Relaxed structures from a DFT study of As on Sc's site in Sc2O3 (Ia-3)

They can include metastable forms and reference structures, such as a clean host or a free molecule. Learned potentials proposed many of the starting structures, and made any amorphous part.

A periodic cell (AsO48Sc31), relaxed in r2SCAN:
80
Lattice="0 0 -9.8336 0 9.8336 0 9.8336 0 0" pbc="T T T"
Sc 2.462 2.818 -9.83
Sc 2.462 7.72 -9.829
O 3.52 1.29 -8.899
O 6.306 3.629 -8.9
O 1.391 6.2 -8.897
O 8.423 8.536 -8.876
O 8.871 1.41 -8.538
O 0.936 3.522 -8.544
O 5.852 6.307 -8.547
O 3.985 8.441 -8.544
O 6.2 0.937 -8.444
O 3.627 3.982 -8.44
O 8.54 5.85 -8.445
O 1.296 8.871 -8.426
Sc 4.916 2.459 -7.731
Sc 9.826 7.37 -7.722
Sc 2.817 0.003 -7.375
Sc 7.719 0.006 -7.373
Sc 2.105 4.918 -7.375
Sc 7.02 4.914 -7.378
Sc 0.004 2.461 -7.017
Sc 4.92 7.376 -7.024
O 1.29 0.936 -6.315
O 8.543 3.981 -6.31
O 3.628 5.856 -6.313
O 6.204 8.897 -6.308
O 3.981 1.393 -6.209
O 5.852 3.523 -6.208
O 0.934 6.307 -6.207
O 8.894 8.44 -6.204
O 8.44 1.293 -5.852
O 1.394 3.628 -5.854
O 6.31 6.205 -5.856
O 3.525 8.543 -5.856
Sc 4.915 -0.001 -4.919
Sc 9.832 0 -4.92
Sc 2.459 2.105 -4.92
Sc 7.375 2.812 -4.916
Sc 4.915 4.917 -4.919
Sc 9.832 4.916 -4.92
Sc 2.457 7.021 -4.922
Sc 7.373 7.728 -4.919
O 6.305 1.29 -3.982
O 3.52 3.628 -3.983
O 8.438 6.205 -3.984
O 1.39 8.541 -3.987
O 0.937 1.392 -3.635
O 8.898 3.526 -3.631
O 3.979 6.31 -3.631
O 5.851 8.44 -3.63
O 3.627 0.936 -3.53
O 6.203 3.977 -3.525
O 1.288 5.852 -3.529
O 8.541 8.897 -3.524
Sc 4.91 2.458 -2.814
Sc 9.827 7.371 -2.821
Sc 2.812 4.92 -2.46
Sc 7.726 4.914 -2.463
Sc 2.113 9.826 -2.466
Sc 7.014 9.829 -2.464
Sc 0.006 2.463 -2.116
Sc 4.915 7.374 -2.108
O 8.535 0.961 -1.412
O 1.292 3.984 -1.394
O 6.204 5.851 -1.398
O 3.632 8.896 -1.394
O 5.847 1.392 -1.295
O 3.979 3.526 -1.292
O 8.894 6.31 -1.295
O 0.958 8.424 -1.3
O 1.409 1.298 -0.963
O 8.44 3.632 -0.941
O 3.526 6.205 -0.938
O 6.311 8.542 -0.94
As -0.001 -0.001 -0.003
Sc 4.915 0 -0.002
Sc 7.369 2.114 -0.009
Sc -0.001 4.916 -0.002
Sc 4.915 4.916 -0.003
Sc 7.369 7.015 -0.009
